Computed values

Compound  Symmetry  Theory  Result  experiment
Br3KMg  P6_3/mmc, No. 194  r2SCAN, of the electrons alone, at long wavelengths  optical birefringence 0.013; index of refraction (n) 1.700  -
CaCd2P2  P-3m1, No. 164  r2SCAN, of the electrons alone, at long wavelengths  optical birefringence 0.054; index of refraction (n) 3.140  -
CdCsScTe3  Cmcm, No. 63  r2SCAN, of the electrons alone, at long wavelengths  optical birefringence 0.616; index of refraction (n) 2.648  -
β-antimony dioxide  C2/c, No. 15  HSE06, of the electrons alone, at long wavelengths  optical birefringence 0.155; index of refraction (n) 2.125  SbO2 (phase not stated): refractive index = 2 (at 589 nm, 298 K)
PbClF (lead chloride fluoride)  Pnma, No. 62  HSE06, of the electrons alone, at long wavelengths  optical birefringence 0.024; index of refraction (n) 1.979  PbClF (P4/nmm): refractive index = 2.15 (single crystal, at 420 nm)
CsAlMo2O8 (caesium aluminium molybdate)  P-3m1, No. 164  HSE06, of the electrons alone, at long wavelengths  optical birefringence 0.025; index of refraction (n) 1.629  -
α-germanium(II) telluride  R3m, No. 160  r2SCAN, of the electrons alone, at long wavelengths  optical birefringence 0.811; index of refraction (n) 6.120  refractive index = 6
PbCl2-type barium chlorobromide  -  r2SCAN, of the electrons alone  optical birefringence 0.006; index of refraction (n) 1.826  -
TlBiTe2 (thallium bismuth ditelluride)  R-3m, No. 166  r2SCAN, of the electrons alone, at long wavelengths  optical birefringence 0.276; index of refraction (n) 4.827  -
kalsilite (AlKO4Si)  P6_3, No. 173  r2SCAN, of the electrons alone, at long wavelengths  optical birefringence 0.004; index of refraction (n) 1.539  size of the birefringence = 0.005 (kalsilite, at 589 nm), refractive index = 1.542 (kalsilite, at 589 nm)
KLi5Se3  P3m1, No. 156  r2SCAN, of the electrons alone  optical birefringence 0.012; index of refraction (n) 2.063  -
C4K3N4O2Tc  P-1, No. 2  r2SCAN, of the electrons alone, at long wavelengths  optical birefringence 0.097; index of refraction (n) 1.592  -
ZrCl4 (zirconium chloride)  P2/c, No. 13  r2SCAN, of the electrons alone  optical birefringence 0.114; index of refraction (n) 1.775  -
FSSc  Pmmn, No. 59  r2SCAN, of the electrons alone  optical birefringence 0.817; index of refraction (n) 2.144  -
LiSbSr  P6_3/mmc, No. 194  r2SCAN, of the electrons alone, at long wavelengths  optical birefringence 0.219; index of refraction (n) 2.903  -
BeNaSb  P6_3/mmc, No. 194  r2SCAN, of the electrons alone, at long wavelengths  optical birefringence 0.461; index of refraction (n) 2.939  -
Br3HgTl  P4/mmm, No. 123  r2SCAN, of the electrons alone  optical birefringence 0.182; index of refraction (n) 2.345  -
As2Au3CsRb2  R-3m, No. 166  r2SCAN, of the electrons alone, at long wavelengths  optical birefringence 0.417; index of refraction (n) 2.697  -
ClF5Pb2Sn  Cm, No. 8  r2SCAN, of the electrons alone, at long wavelengths  optical birefringence 0.024; index of refraction (n) 1.977  -
B2O5Si  R32, No. 155  r2SCAN, of the electrons alone, at long wavelengths  optical birefringence 0.078; index of refraction (n) 1.431  -
Cl3InMg  R-3c, No. 167  r2SCAN, of the electrons alone, at long wavelengths  optical birefringence 0.005; index of refraction (n) 1.968  -
Lu2S3  Pnma  r2SCAN, of the electrons alone, at long wavelengths  optical birefringence 0.088; index of refraction (n) 2.749  -
GeI2 (germanium(II) iodide)  Pnma, No. 62  r2SCAN, of the electrons alone, at long wavelengths  optical birefringence 0.362; index of refraction (n) 2.741  -
KPt2S3  R-3m, No. 166  r2SCAN, of the electrons alone, at long wavelengths  optical birefringence 1.154  -
LiNSr  P4_2/mmc, No. 131  r2SCAN, of the electrons alone, at long wavelengths  optical birefringence 0.227; index of refraction (n) 2.416  -
LiSiBO4  I-4  r2SCAN, of the electrons alone, at long wavelengths  optical birefringence 0.011; index of refraction (n) 1.618  -
KTe3Tl  Imm2, No. 44  r2SCAN, of the electrons alone, at long wavelengths  optical birefringence 1.965; index of refraction (n) 3.785  -
CdAs2 (cadmium diarsenide)  I4_122, No. 98  r2SCAN, of the electrons alone, at long wavelengths  optical birefringence 0.323; index of refraction (n) 3.530  size of the birefringence = 0.3 (at 10000 nm, optically positive, infrared dispersion of the refractive indices)
As4Ba3S15Sn6  R3m, No. 160  r2SCAN, of the electrons alone, at long wavelengths  optical birefringence 0.018; index of refraction (n) 2.788  -
VO2F  P21  r2SCAN, of the electrons alone, at long wavelengths  optical birefringence 0.457; index of refraction (n) 2.146  -
F6Pb2Sr  Immm, No. 71  HSE06, of the electrons alone, at long wavelengths  optical birefringence 0.012; index of refraction (n) 1.644  -
ClIZn  P3_1, No. 144  r2SCAN, of the electrons alone, at long wavelengths  optical birefringence 0.035; index of refraction (n) 1.894  -